- Zr$_{3}$Ni$_{3}$Al$_{2}$Ga (Amm2): MACE-MPA-0 (machine-learned potential) (remark: without LO-TO splitting) top optical phonon 296 cm-1
- In3Ga5P5As3 (Pmm2): DFT (PBEsol) (remark: doubtful) refractive index at 193 nm 1.058
- β-brass (CuZn), (111) in-plane biaxial strain of -0.75%: PET-OMAD-S (machine-learned potential) (remark: without LO-TO splitting) top optical phonon 214 cm-1
- C$_{6}$H$_{4}$Br$_{2}$O$_{2}$Se (Pc): r²SCAN+D3(BJ) volume 13.8 Å³/atom; vs expt.: volume 13.96 Å³/atom (120 K, diffraction)
- Ag$_{2}$CuIn$_{2}$ (C2/m), +3% (010) biaxial strain, out-of-plane dimension fixed: DFT (PBEsol) calculated band gap 0.00 eV
- Sr2Rh2Pd (Immm): DFT (r2SCAN) density 7.116 g/cm³, mean distance to the nearest neighbour 2.797 Å, lattice constant a 4.722 Å, lattice constant b 5.108 Å, lattice constant c 9.433 Å, mean distance from the Pd site to its 4 nearest neighbours 2.698 Å
- Co$_{3}$NiCu$_{2}$ (Amm2): DFT (r2SCAN) (remark: doubtful: it includes the strain energy of another functional's geometry) energy of formation 0.10 eV/atom
- Sc$_{2}$SSe$_{2}$ (R3m): SevenNet-l3i5+D3(BJ) (machine-learned potential) elastic constant C44 13.11 GPa, Poisson's ratio (Hill average) 0.301